Within DFT (PBEsol), NdGaO3 (Pnma) is found to have a lattice constant a of 5.509 Å, a lattice constant b of 7.666 Å, a lattice constant c of 5.406 Å, a density of 7.621 g/cm³, a mean distance to the nearest neighbour of 2.048 Å and a shortest distance from Nd to its first shell of neighbours of 2.337 Å. Measurements on it find a = 3.841 Å (perovskite, pseudocubic lattice parameter, on the paper's own axes) and a density of 7.57 g/cm³ (orthorhombic, single crystal).

Sr2Ta2O7 (strontium pyrotantalate) (No. 36) (+2% biaxial strain in the (001) plane) was studied in DFT (r2SCAN), where its lattice constant a equals 4.044 Å, its lattice constant b equals 27.90 Å, its lattice constant c equals 5.635 Å, its density equals 6.779 g/cm³, its mean distance to the nearest neighbour equals 2.059 Å and its shortest distance from Sr to its first shell of neighbours equals 2.509 Å. When Sr2Ta2O7 (Cmc21) is measured, a = 3.94, b = 27.15, c = 5.692 Å (diffraction, on the paper's own axes).